Computed values

Q: What does r2SCAN give for tetragonal ordered CuGa₀.₅Al₀.₅S₂ (I4̄)?
A: The volume is 18.5 Å³ per atom.

Q: What does r2SCAN give for Bi2O3 (Fdd2)?
A: The volume is 18.8 Å³ per atom.
Experiment gives Bi2O3 (P-421c) a volume of 16.88 Å³/atom (diffraction).

Task: estimate the r2SCAN+rVV10 result for VAu5BeSb3 (Pm).
Answer: volume 19.7 Å³ per atom

Q: What does r2SCAN give for monoclinic LaMgN₃Ni (Cm)?
A: The volume is 14.6 Å³ per atom.

Q: What does r2SCAN give for tetragonal Ge₇Mo₉ (I4̄2m) (treated as non-magnetic)?
A: The volume is 15.0 Å³ per atom.

Task: estimate the r2SCAN result for hexagonal As₂BeMn₆Nb₆Si₃ (P6̄).
Answer: volume 14.5 Å³ per atom

Q: What does r2SCAN+rVV10 give for monoclinic Au₂S₄Sc₂Sn (Cm)?
A: The volume is 20.7 Å³ per atom.

Task: estimate the r2SCAN+rVV10 result for triclinic MoS₄ (P1).
Answer: volume 23.4 Å³ per atom

Q: What does r2SCAN+rVV10 give for orthorhombic P₂Zr (Pnma)?
A: The volume is 16.7 Å³ per atom.
Experimentally, it has a volume of 16.69 Å³/atom (diffraction).

Task: estimate the r2SCAN result for orthorhombic CuHf₂O₅ (P2₁2₁2₁).
Answer: volume 12.1 Å³ per atom

Task: estimate the r2SCAN result for tetragonal AsCuGa₂Se₂ (I4̄m2).
Answer: volume 22.1 Å³ per atom

Q: What does r2SCAN+rVV10 give for Y2PtP2S (Pmm2) (no spin)?
A: The volume is 19.4 Å³ per atom.

Q: What does r2SCAN give for orthorhombic GeHfMn (Pnma)?
A: The volume is 16.5 Å³ per atom.

Q: What does r2SCAN give for orthorhombic Bi₄Ca₄Sn (Cmce)?
A: The volume is 32.2 Å³ per atom.

Q: What does r2SCAN+rVV10 give for orthorhombic Ga₂S₃ (Cmc2₁) (treated as non-magnetic)?
A: The volume is 21.6 Å³ per atom.
In the lab, Ga2S3 (Cc) shows a volume of 21.34 Å³/atom (294 K, diffraction).

Q: What does r2SCAN+rVV10 give for tetragonal Mn₂Te₅Y₂ (P4̄m2)?
A: The volume is 33.2 Å³ per atom.